Simulation summary

Compound  Space group  System  experiment  Method  Remark  Cell volume per atom [Å³ per atom]
rhombohedral Sb₂Te₃  R3̄m  -  volume 31.24 Å³/atom (diffraction)  DFT-LDA  -  31
Ga4Al2P3Sb3  P-4m2  P-4m2 order with 44% unlike pairs  -  GGA-PBE  -  25
rhombohedral CdSiN₂  R3m  -  -  PBE+D3  -  12
cubic perovskite BaZrO₃  -  initial space group: Pm-3m  volume 14.73 Å³/atom (diffraction)  GGA-PBE  -  15
rhombohedral Ti₂RuFeO₆  R3  uniaxial strain ε = -0.75% along [112̄0]  -  GGA-PBEsol  -  10
rhombohedral PdSnSb₂  R3m  -  -  PET-OMat-S (machine-learned potential)  -  32
tetragonal Sr₂SnZrO₆  I4/m  -  -  MACE-MPA-0 (machine-learned potential)  -  14
Pb2SeTe  R-3m  +2% biaxial strain in the (0001) plane  -  GGA-PBEsol  -  31
orthorhombic BaAg₂TiTe₄  Cmm2  4 GPa  -  PET-OMat-S (machine-learned potential)  -  29
CdHg2ZnS4  Amm2  +3% biaxial strain in the (100) plane  -  PET-OMAD-S+D3(BJ) (machine-learned potential)  -  23
rhombohedral NaYAsBr  R3m  (0001) in-plane biaxial strain of -2%  -  DFT-LDA  -  25
B3P2As  I-4m2  +1% uniaxial strain along [100]  -  GGA-PBEsol  -  12
rutile SnO₂  -  -  volume 11.92 Å³/atom (diffraction)  PET-OMat-S (machine-learned potential)  -  13
rhombohedral InAlSn₂O₆  R3  -  -  PET-OMat-S+D3(BJ) (machine-learned potential)  -  13
orthorhombic ZrTa₂Si₆  C222  -  -  PET-OMat-S (machine-learned potential)  -  15
Cd3ZnO4  Imm2  -  -  MACE-MPA-0 (machine-learned potential)  -  15
cubic Cs₂YAgF₆  Fm3̄m  (110) in-plane biaxial strain of +1.5%  -  r²SCAN  -  20
rhombohedral BP  R3̄m  -  BP (F-43m): volume 11.77 Å³/atom (diffraction)  GGA-PBEsol  -  12
CuAu-ordered Ga2AsSb  P-4m2  -  -  GGA-PBEsol  -  26
orthorhombic Ta₃Zr₅Si₈  Pmm2  -  -  GGA-PBE  -  18
cubic Pt₃Al  Pm3̄m  -  -  GGA-PBEsol  -  14
rhombohedral BaSrTi₂O₆  R3m  (0001) in-plane biaxial strain of -3%  -  rigid-ion Morse (force field)  doubtful  12
In2Al2P3As  R3m  -  -  r²SCAN  -  24
tetragonal MnFeSb  P4/nmm  -  -  PET-OMat-S (machine-learned potential)  -  16